Simulation summary

Ni3Cu3Sn2 [Pmmm] by rev-vdW-DF2 (remark: doubtful: it includes the strain energy of another functional's geometry) => formation energy -0.08 eV per atom
kesterite Ag2ZnSiS4, -4.5% biaxial strain in the (001) plane by HSE06 => calculated smallest direct gap 3.027 eV, energy relative to the unstrained cell 20.21 meV/atom, mean in-plane stress, positive in tension -3.360 GPa [measured: unstrained Ag2ZnSiS4 (monoclinic, Pc): band gap 3.28 eV (direct)]
CaPdS2O [Cmcm] by r2SCAN+D3(BJ)-ATM => volume 17.2 Å³ per atom
Ni7Ge [Fm-3m] by r2SCAN => formation energy -0.10 eV per atom
trigonal MgHg7S4Se4 [P3m1, No. 156] by r2SCAN => density 7.079 g/cm³, mean distance to the nearest neighbour 2.590 Å, lattice constant a 4.263 Å, lattice constant c 27.91 Å, mean distance from the Hg site to its 4 nearest neighbours 2.625 Å
orthorhombic Fe7Mn [Pmmm, No. 47] by OFR2 => calculated band gap 0.00 eV
ScNbZn4 [F-43m] by r2SCAN => density 7.056 g/cm³, mean distance to the nearest neighbour 2.691 Å, lattice constant a 7.218 Å, mean distance from the Sc site to its 16 nearest neighbours 3.026 Å
tetragonal Ag2NiGeSe4 [I-4, No. 82], spins ferromagnetic by r2SCAN => calculated band gap 0.00 eV
monoclinic CoPt3GeSi3 [Pm, No. 6], -2.4% biaxial strain in the (010) plane, other dimensions held by r2SCAN (remark: doubtful) => energy relative to the unstrained cell 23.87 meV/atom
monoclinic C14H18Au2Cl4N2 [C2/m, No. 12] by DD-RSH-CAM => calculated smallest direct gap 4.117 eV
Hf2CSe MAX phase by r2SCAN => lattice constant a 3.430 Å, lattice constant c 12.39 Å, density 11.79 g/cm³, mean distance to the nearest neighbour 2.416 Å [measured: a = 3.42 Å (powder, 303 K, X-ray diffraction)]
orthorhombic Co5Al7 [Amm2, No. 38], +4.5% shear strain between [100] and [010] by HSE06 (remark: doubtful: the cells may be in different spin or electronic states, so their differences needn't come from the stated change) => density of states within about 0.4 eV of the Fermi level 0.282 states/eV per atom, spin polarisation near the Fermi level -19.08 %, largest spin moment on one atom 1.570 μB
YTa7O19 [P-6c2], +1% biaxial strain in the (0001) plane by CAM-B3LYP => calculated smallest direct gap 7.891 eV
Pd3Bi [I4/mmm] by PET-OMat-S (machine-learned potential) => volume 17.8 Å³ per atom
C2HCl5 [P21/c] by r2SCAN+D3(BJ) (remark: doubtful) => hole mass (harmonic mean over directions) 2.496 m_e
trigonal V3S2Te4 [P3m1, No. 156] by LDA (remark: doubtful: it includes the strain energy of another functional's geometry) => formation energy -0.48 eV per atom